MgHfN2 (R-3m) was studied in LAK, where its V/N equals 11.3 Å³ per atom.
Within PBEsol, CoPt2Cu3 (Cmcm) is found to have a V/N of 12.6 Å³ per atom.
Within PBEsol, ZrRuAg2 (I4/mmm) is found to have a V/N of 16.5 Å³ per atom.
Within PBEsol, Cd2Hg3Se5 (R3m) is found to have a V/N of 28.6 Å³ per atom.
NaIn2GaI4 (P2/m) (uniaxial strain ε = -1.5% along [001]) was studied in PET-MAD-S 1.6 (machine-learned potential), where its V/N equals 38.0 Å³ per atom.
Within r2SCAN+SOC, LaYAg2 (Amm2) is found to have a V/N of 26.7 Å³ per atom.
Within LDA, ZrAuCl6 (P-1) is found to have a V/N of 23.0 Å³ per atom.
TaPd2 (Immm) was studied in HSE06, where its V/N equals 15.5 Å³ per atom. When it is measured, the volume is 15.36 Å³/atom (diffraction).
Within AM05, Zr3Nb2WN6 (P3m1) is found to have a V/N of 10.9 Å³ per atom.
TiNiPd2 (P4/mmm) (at 9 gigapascals) was studied in EAM (force field), where its V/N equals 14.0 Å³ per atom.
MgLi2SbS4 (I-42m) was studied in PET-OMat-S (machine-learned potential), where its V/N equals 23.3 Å³ per atom.
Nb3W2Al (P4/mmm) was studied in PBEsol, where its V/N equals 16.5 Å³ per atom.
Cd3ZnSe3Te (Cm) (uniaxial strain ε = -1.5% along [100]) was studied in Stillinger-Weber (force field), where its V/N equals 27.7 Å³ per atom.
Within optB88-vdW, PdNiSi2 (Pmm2) is found to have a V/N of 13.3 Å³ per atom.
Cd5SSeTe3 (Cm) was studied in vdW-DF-cx, where its V/N equals 30.9 Å³ per atom.
HfAu (P4/nmm) was studied in MS2, where its V/N equals 18.7 Å³ per atom.